DFT results

At the rVV10 level, C22H12N2O2S [P-1] shows an atomic volume of 9.9 Å3/atom. As measured, it has a volume of 10.21 Å³/atom (173 K, diffraction). According to r²SCAN, Mn4 S1 Se3 [Amm2] (constrained to the Zn4SSe3 lattice) has a magnetic moment of 2.49 μB per atom. At the HSE level, Cd5 O1 Te4 [I-4m2] shows a theoretical band gap of 1.19 eV. According to SevenNet-0 (machine-learned potential), F1 Ge1 K1 O3 Sr1 [P-6m2] has a wavenumber of the lowest-lying optical phonon at the Brillouin zone centre (negative if imaginary) of -138.4 cm⁻¹. According to SevenNet-0 (machine-learned potential), Ni9ZnSb2 [P4/mmm] has a heat of formation of -0.15 eV atom⁻¹. According to WC, As1 F1 Se1 [P63mc] has a heat of formation of -0.93 eV atom⁻¹. At the GGA-PBEsol level, As1 Ga2 In2 N3 [Pm] shows a density of states within about 0.2 eV of the Fermi energy of 0.110 states/eV per atom. According to SevenNet-0 (machine-learned potential), Ge4 Pb2 Se1 Te5 [C2/m] has a bulk modulus B of 38 GPa. According to BEEF-vdW, Co4 Ni1 Pt5 [P2/m] (remark: doubtful: it includes the strain energy of another functional's geometry) has a heat of formation of -0.05 eV atom⁻¹. According to r²SCAN, Se1 Te1 V6 [P3] (at 6 GPa) has a ΔV/V0 of -2.882 %. At the GGA-PBEsol level, Pd1 Rb2 S2 [Cmc21] shows a crystal density of 4.282 g/cm^3, a mean nearest-neighbour distance of 2.731 Å, a length of lattice vector a of 3.643 Å, a b-axis length of 11.96 Å, a c of 12.16 Å and an average distance from the Rb site to its first coordination shell of 3.399 Å. At the r²SCAN level, F6 In2 Ti1 [P-3m1] (ε_[1-100] = +2.4%, uniaxial) shows a total energy per atom referenced to zero strain of -0.380 meV atom⁻¹ and a uniaxial stress (tension positive) of -0.191 GPa. At the LDA level, HfMo2Se8 [P-3m1] (remark: doubtful: the gap is so narrow that the bands may be inverted) shows an average electron effective mass of 0.57 m0. At the GGA-PBEsol level, C2 Hf2 N1 V1 [Imm2] shows an atomic volume of 11.0 Å3/atom. According to LDA, Au1 Pt1 Sb2 [P-3m1] (constrained to the PtAuBi2 lattice) has a density of states within about 0.2 eV of the Fermi energy of 0.477 states/eV per atom and a mean Fermi velocity ⟨vF⟩ of 6.189 10⁵ m/s. According to GGA-PBEsol, Cr2 N4 Ta1 Ti1 [Cm] has a magnetic moment of 0.00 μB per atom. At the GGA-PBEsol level, Fe3 Ir2 Ni5 [P3m1] shows a crystal density of 12.12 g/cm^3, a mean nearest-neighbour distance of 2.475 Å, a length of lattice vector a of 2.575 Å, a c of 20.17 Å and an average of the 12 shortest interatomic distances from the Ir site of 2.573 Å. At the HSE level, N2 Sc4 Se3 [C2/m] shows a length of lattice vector a of 12.52 Å, a b-axis length of 3.684 Å, a c of 9.564 Å, a crystal density of 4.308 g/cm^3, a mean nearest-neighbour distance of 2.234 Å and a conventional unit cell angle β of 129.0 °. According to r²SCAN, Bi1 Ga1 Pt2 Zr2 [I-42d] (ε_biax = +2% in the (110) plane) has an atomic volume of 21.8 Å3/atom. According to CHGNet 0.3.0 (machine-learned potential), In1 O1 P1 Zn1 [Pmc21] (remark: doubtful: it relaxed to a cell whose proportions differ from the given one's by over 8%) has an atomic volume of 18.6 Å3/atom. According to EAM (force field), Co3 Pd8 [C2/m] has a Hill shear modulus of 58.66 GPa, a Hill-averaged Young's modulus of 160.3 GPa, a Voigt-Reuss-Hill Poisson ratio ν_VRH of 0.366, a longitudinal wave velocity of the polycrystalline aggregate of 4.990 km/s, a transverse acoustic velocity vT in polycrystalline form of 2.292 km/s and a θD from elastic constants of 319.8 K. According to GGA-PBEsol, Ag6 Au1 [R-3m] (at 5 GPa) has a density of states within about 0.2 eV of the Fermi energy of 0.268 states/eV per atom. According to vdW-DF-C09, La2 Os1 Rh1 Si4 [Amm2] has a density of states within about 0.2 eV of the Fermi energy of 0.451 states/eV per atom. According to GGA-PBEsol, F6 Hf1 Li1 Rb1 [P312] has an average electron effective mass of 0.61 m0.